First-principles data

monoclinic AlNbO₄
functional: r2SCAN meta-GGA
vibrational Helmholtz energy A_vib at 50 K: 80 meV/atom
vibrational Helmholtz energy A_vib at 100 K: 79 meV/atom
vibrational Helmholtz energy A_vib at 200 K: 73 meV/atom
vibrational Helmholtz energy A_vib at 298 K: 61 meV/atom
vibrational Helmholtz energy A_vib at 600 K: -11 meV/atom
vibrational Helmholtz energy A_vib at 1000 K: -159 meV/atom

3R-MoSeS (R3m)
functional: r2SCAN+rVV10
remark: without LO-TO splitting
maximum zone-center phonon frequency (no LO-TO splitting): 442 cm^-1
lab value: MoSeS (P3m1): highest zone-centre phonon 442 cm⁻¹ (film, 1 layer, 10 K, Raman)

Ag₅Cl₂PS₄ (Amm2), electrons in the conduction band
functional: HSE06+SOC
Seebeck coefficient at 300 K and a carrier concentration of 1e+18 cm⁻³: -324 μV/K
Seebeck coefficient at 300 K and a carrier concentration of 1e+19 cm⁻³: -144 μV/K
Seebeck coefficient at 300 K and a carrier concentration of 1e+20 cm⁻³: -39 μV/K

Zn2TiO4 (Imma), electrons
functional: r2SCAN+SOC
maximum S²σ/τ at 300 K for abs(S) ≥ 100 μV/K: 4.4 ×10¹⁰ W/(m K² s)

CNY₄ (Imma)
functional: r2SCAN meta-GGA
ħω_p,a: 2.5 eV
plasma energy ħω_p in the b direction: 2.6 eV
Drude plasma energy ħω_p in the c direction: 2.6 eV

AlPt₂SbZr₂ (I4̄2d)
functional: r2SCAN+SOC
remark: The undoped crystal's own electrons and holes change the coefficient by 10 μV/K or more up to 10¹⁸ per cm³ at 900 K, and the second set's often at heavier doping and lower temperature too. Those values hang on the gap, and on giving electrons and holes the same relaxation time. HSE06 gives these bands a gap of 1.33 eV
600 K intrinsic carrier concentration: 5.4e+15 cm⁻³
900 K intrinsic carrier concentration: 4.2e+17 cm⁻³

CuAu-I-type GaSb₀.₅As₀.₅, electrons in the conduction band
functional: HSE06+SOC
maximum PF/τ at 300 K: 3.5 ×10¹⁰ W/(m K² s)
maximum PF/τ at 600 K: 12 ×10¹⁰ W/(m K² s)
maximum PF/τ at 900 K: 28 ×10¹⁰ W/(m K² s)

CdI2-type HfS₂, at 300 kelvin
functional: r2SCAN+rVV10
a-axis lattice thermal conductivity: 19 W/(m K)
phonon thermal conductivity along b: 19 W/(m K)
κL along c: 2.9 W/(m K)

Al₄W (Cm)
functional: r2SCAN meta-GGA
square root of the per-axis mean-square displacement (MSD) of W at 298 K: 0.054 angstrom
square root of the per-axis mean-square displacement (MSD) of Al at 298 K: 0.083 angstrom

Al₄CuInS₈ (R3m)
functional: r2SCAN meta-GGA
average vibrational frequency of the copper atoms: 124 cm^-1
average vibrational frequency of the indium atoms: 132 cm^-1
average vibrational frequency of the aluminum atoms: 279 cm^-1
average vibrational frequency of the sulfur atoms: 270 cm^-1

C₄H₁₄O₆P₂Sn (P2₁/c)
functional: r2SCAN+rVV10
remark: without LO-TO splitting
maximum zone-center phonon frequency (no LO-TO splitting): 3163 cm^-1

ordered Mg₀.₅Zn₀.₅S (Pmc2₁), electrons in the conduction band
functional: r2SCAN+SOC
maximum PF/τ at 300 K: 2.0 ×10¹⁰ W/(m K² s)
maximum PF/τ at 600 K: 5.6 ×10¹⁰ W/(m K² s)
maximum PF/τ at 900 K: 10 ×10¹⁰ W/(m K² s)

brownmillerite Ca₂GaMnO₅ (Pnma), at 300 kelvin
functional: r2SCAN+U
median free path ℓ of the phonons that carry heat: 21 nm
median group velocity of heat-carrying phonons: 3.4 km s⁻¹
median relaxation time of heat-carrying phonons: 5.7 ps

BaCu2O4 (I41/a)
functional: r2SCAN+SOC
remark: The undoped crystal's own electrons and holes change the coefficient by 10 μV/K or more up to 10¹⁸ per cm³ at 600 K and up to 10²⁰ at 900 K, and the second set's often at heavier doping and lower temperature too. Those values hang on the gap, and on giving electrons and holes the same relaxation time. r2SCAN usually makes a gap too narrow. HSE06 gives these bands a gap of 2.22 eV; The holes are so heavy that they may hop rather than move in bands, which the calculation assumes
intrinsic a-axis thermopower at 600 K: 171 μV/K
intrinsic a-axis thermopower at 900 K: 69 μV/K
c-axis Seebeck coefficient αc (undoped, T = 600 K): 300 μV/K
c-axis Seebeck coefficient αc (undoped, T = 900 K): 165 μV/K

Hf₅K₄O₁₂ (P3̄m1)
functional: r2SCAN meta-GGA
position of the strongest infrared absorption band: 608 cm^-1
IR intensity of the most intense mode: 4221 km/mol
combined IR intensity of all vibrational modes: 19879 km/mol
wavenumber of the highest-lying longitudinal polar phonon: 855 cm^-1

ClFYb (P4/nmm), at 300 kelvin
functional: r2SCAN meta-GGA
lattice thermal conductivity along the a axis within a single 100 nm grain: 2.7 W/(m K)
lattice thermal conductivity along the b axis within a single 100 nm grain: 2.7 W/(m K)
κL along c in a single 100 nm grain: 1.1 W/(m K)

brownmillerite Fe₂O₅Sr₂ (Pbcm)
functional: r2SCAN+U and HSE06
position of the strongest infrared absorption band: 303 cm^-1
IR intensity of the most intense mode: 808 km/mol
combined IR intensity of all vibrational modes: 7737 km/mol
wavenumber of the highest-lying longitudinal polar phonon: 715 cm^-1

Ag₂CaF₆ (P1̄)
functional: r2SCAN+rVV10
average vibrational frequency of the silver atoms: 142 cm^-1
average vibrational frequency of the calcium atoms: 217 cm^-1
average vibrational frequency of the fluorine atoms: 268 cm^-1

La2AgInS5 (Cmc21)
functional: r2SCAN meta-GGA
total (electronic + ionic) dielectric constant: 22.3

C₃Ca₂MgO₉ (P31c)
functional: r2SCAN meta-GGA
average vibrational frequency of the calcium atoms: 211 cm^-1
average vibrational frequency of the magnesium atoms: 315 cm^-1
average vibrational frequency of the carbon atoms: 1020 cm^-1
average vibrational frequency of the oxygen atoms: 513 cm^-1

H₄Li₃Rh (Cmcm)
functional: r2SCAN meta-GGA
high-frequency dielectric constant ε∞: 13.6
ionic contribution to the dielectric constant: 6.52
RI: 3.69
birefringence: 3.432
reflectance in the transparent region below the gap: 0.329
electronic dipole polarizability: 14.1 Å³ per formula unit

defect pyrochlore CsF₆Fe₂ (Pnma)
functional: r2SCAN+U
remark: without LO-TO splitting
maximum zone-center phonon frequency (no LO-TO splitting): 567 cm^-1

IrAsS4 (C2/m), holes
functional: r2SCAN+SOC
remark: The undoped crystal's own electrons and holes change the coefficient by 10 μV/K or more up to 10¹⁹ per cm³ at 600 K and up to 10²⁰ at 900 K, and the second set's often at heavier doping and lower temperature too. Those values, of which some even have their sign reversed, hang on the gap, and on giving electrons and holes the same relaxation time. r2SCAN usually makes a gap too narrow. HSE06 gives these bands a gap of 0.91 eV
Seebeck coefficient at 900 K and a carrier concentration of 1e+18 cm⁻³: -97 μV/K
Seebeck coefficient at 900 K and a carrier concentration of 1e+19 cm⁻³: -21 μV/K
Seebeck coefficient at 900 K and a carrier concentration of 1e+20 cm⁻³: 326 μV/K
Seebeck coefficient at 900 K and a carrier concentration of 1e+21 cm⁻³: 197 μV/K

wolframite-type O₄ScTa, electrons in the conduction band
functional: HSE06+SOC
Seebeck coefficient at 900 K and a carrier concentration of 1e+18 cm⁻³: -853 μV/K
Seebeck coefficient at 900 K and a carrier concentration of 1e+19 cm⁻³: -655 μV/K
Seebeck coefficient at 900 K and a carrier concentration of 1e+20 cm⁻³: -457 μV/K
Seebeck coefficient at 900 K and a carrier concentration of 1e+21 cm⁻³: -259 μV/K